Calculated properties

1. AsTe (P6_3/mmc), initial structure: wurtzite: PET-OMAD-S (machine-learned potential) energy difference ΔE vs. the rock salt (B1) structure 225.5 meV per atom
2. TaSnTe4, two-dimensional (2D) nanosheet, biaxial strain ε∥ = +2%: PBEsol theoretical band gap Eg 0.00 eV
3. Al2Ga2PAs3 (R3m): SevenNet-0 (machine-learned potential) E_form -0.46 eV/atom
4. Si2GeO6 (C222): PBE lattice parameter along the a axis 5.167 Å, lattice parameter b 9.102 Å, unit cell dimension c 5.700 Å, ρ 2.785 g/cm^3, average distance from each atom to its closest neighbor 1.637 Å, shortest center-to-vertex distance in the Si coordination polyhedron 1.621 Å
5. NbMo3Te8 (Pm): optB88-vdW (remark: doubtful: it includes the strain energy of another functional's geometry) E_form -0.18 eV/atom
6. 4H-BaMnO3: PBE+U (remark: not the ground state) maximum atom-resolved spin moment 3.012 Bohr magnetons [experimental value: BaMnO3 (P63cm): ordered moment = 1.31 μB (for Mn, at 1.7 K, by neutron diffraction, on a powder)]
7. Zn3S2Se (Cm), -0.8% uniaxial strain along [100]: Stillinger-Weber (force field) mean atomic volume 20.9 Å^3/atom
8. ordered ZrS1.5Se0.5 (Cm): PBE+D3(BJ) theoretical lowest direct band-gap energy E_dir 0.427 eV